DFT results

Compound & Space group & System & Theory & Remark & Result & lab value \\
\hline
Pb$_5$STe$_4$ & R$\bar{3}$m, No. 166 & - & r²SCAN & - & formation energy -0.53 eV/atom & - \\
(010) PdPtSe$_2$Te$_2$ surface & P2$_1$/c, No. 14 & film 6.5 angstroms in thickness & GGA-PBEsol & doubtful: this method may have relaxed the cell to another structure than the given one & ionization potential 4.92 eV & - \\
CaMgP$_4$Si$_2$ & I$\bar{4}$, No. 82 & - & GGA-PBEsol & - & lowest optical phonon at the zone centre (negative if imaginary) 96.60 cm⁻¹ & - \\
HfZr2S3Se3 & R3 & sheet, 2 layers & HSE06+D3 & - & calculated smallest direct gap 2.118 eV; hole mass (harmonic mean over directions) 0.226 m_e & - \\
silver(II) sulphate (AgSO$_4$) & I$\bar{4}$, No. 82 & - & GGA-PBEsol & - & density of states within about 0.4 eV of the Fermi level 0.405 states/eV per atom & - \\
Tl2Cr2PbO8 & R-3m & neutral Cr vacancy, 26-atom cell, from the pure elements & SCAN+rVV10 & doubtful: it includes the strain energy of another functional's geometry & formation energy 10.41 eV & - \\
BeS$_2$Zn & Pmn2$_1$, No. 31 & - & WC & doubtful: it includes the strain energy of another functional's geometry & formation energy -0.96 eV/atom & - \\
(11$\bar{2}$0) Cd$_3$MgSTe$_3$ surface & P3m1, No. 156 & film 6.7 angstroms in thickness & mBEEF & - & calculated band gap 2.30 eV & - \\
Ag$_3$Sn & I4/mmm, No. 139 & Zn$_{Ag}$ center (site 1 of 2), 1 out of 24 & r2SCAN+SOC & doubtful: it includes the strain energy of another functional's geometry & substitution energy 0.29 eV & - \\
β-plumbic oxide & P4$_2$/mnm, No. 136 & Mg$_{Pb}$ center, 1 out of 8 & r2SCAN+rVV10 & - & calculated gap between filled and empty levels 0.000 eV & - \\
Cs$_3$I$_5$Mn & I4/mcm, No. 140 & neutral I$_{i}$ center, 36-atom supercell, referenced to the pure elements & GGA-PBEsol & - & formation energy 0.12 eV & - \\
inverse Heusler Mn2CoGa & F-43m & - & r²SCAN & doubtful: the run may have ended in a false, metastable or unconverged electronic or spin state & magnetic moment 2.00 μB/atom & net moment 0.512 μB/atom (at 2 K, by magnetometry, on a single crystal) \\